We ran DFT-HSE06 on SrAl2P2 (P63/mmc) and found that its calculated VBM–CBM gap is 0.68 eV.
When ordered LaOBr0.5I0.5 (P4mm) is calculated with HISS+SOC, the calculated VBM–CBM gap is 4.97 eV.
When ordered AlAs0.25Sb0.75 (P3m1) (uniaxial strain ∥ [0001]: +1.5%) is calculated with AM05, the calculated VBM–CBM gap is 0.26 eV.
When Mn4Pd3Pt (I4/mmm) (uniaxial strain ∥ [100]: -2.4%) is calculated with DFT-HSE06, the calculated VBM–CBM gap is 0.00 eV.
We ran DFT-HSE06 on CaRb2ClI3 (Immm) and found that its calculated VBM–CBM gap is 4.89 eV.
We ran BLYP on Sn3Ag2Ca (P6/mmm) and found that its calculated VBM–CBM gap is 0.00 eV.
When ZnAuLaP2 (P3m1) (in the unit cell of LaAuZnAs2) is calculated with DFT-HSE06 (remark: doubtful), the calculated VBM–CBM gap is 0.26 eV.
We ran DFT-PBEsol on wolframite-type nickel(II) molybdate (-1% isotropic strain within the (001) plane) (remark: not the ground state) and found that its calculated VBM–CBM gap is 0.00 eV. When unstrained NiMoO4 (P2/c) is measured, the band gap is 1.7 eV (polycrystal, 295 K, optical reflectance edge).
We ran AM05 on delafossite copper indium oxide (uniaxial strain ∥ [11-20]: +1.5%) and found that its calculated VBM–CBM gap is 0.38 eV.
We ran DFT-r2SCAN on YMg2 (Fd-3m) and found that its calculated VBM–CBM gap is 0.00 eV.
When ordered SnS0.25Se0.75 (Pmmm) is calculated with optB86b-vdW, the calculated VBM–CBM gap is 0.00 eV. When SnS0.25Se0.75 (alloy, Pnma) is measured, the band gap is 0.94 eV (300 K).
We ran DFT-HSE06 on Ti6CO2 (P-31m) and found that its calculated VBM–CBM gap is 0.00 eV.
When Cu2ZnGeTe4 (I-4) is calculated with HISS+SOC, the calculated VBM–CBM gap is 0.78 eV.
We ran DFT (LDA) on SrAu4As2 (R-3m) and found that its calculated VBM–CBM gap is 0.00 eV.
We ran DFT-HSE06 on Ru3WSi4 (R3) (under +1.5% shear between [11-20] and [1-100]) and found that its calculated VBM–CBM gap is 0.00 eV.
We ran DFT-HSE06 on ordered Sn0.2Ge0.8 (Imma) (+2.4% isotropic strain within the (100) plane) and found that its calculated VBM–CBM gap is 0.00 eV.
We ran DFT-HSE06 on PtCs2H2 (I4/mmm) and found that its calculated VBM–CBM gap is 2.32 eV.
We ran DFT-PBEsol on InSc2N3 (Cmcm) and found that its calculated VBM–CBM gap is 0.68 eV.
When ordered K2Si0.5Ge0.5Sb2 (I222) is calculated with ωB97X (remark: doubtful: the k-points may have missed a band edge, or a crossing of bands), the calculated VBM–CBM gap is 4.98 eV.
When InBaGeH (P3m1) (in the unit cell of SrInGeH) is calculated with DFT-HSE06, the calculated VBM–CBM gap is 0.91 eV.
When ordered Ge0.125Si0.875 (P-4m2) (+4.5% isotropic strain within the (001) plane) is calculated with PBEsol0 (remark: doubtful), the calculated VBM–CBM gap is 0.95 eV.
We ran PBEsol+SOC on ordered MnIn0.5Al0.5 (P4/mmm) and found that its calculated VBM–CBM gap is 0.00 eV.
We ran DFT-HSE06 on Al4V2Hf (I4/mmm) (in the unit cell of HfV2Ga4) and found that its calculated VBM–CBM gap is 0.00 eV.
We ran DFT (LDA) on Al8La3Sr (P3m1) and found that its calculated VBM–CBM gap is 0.00 eV.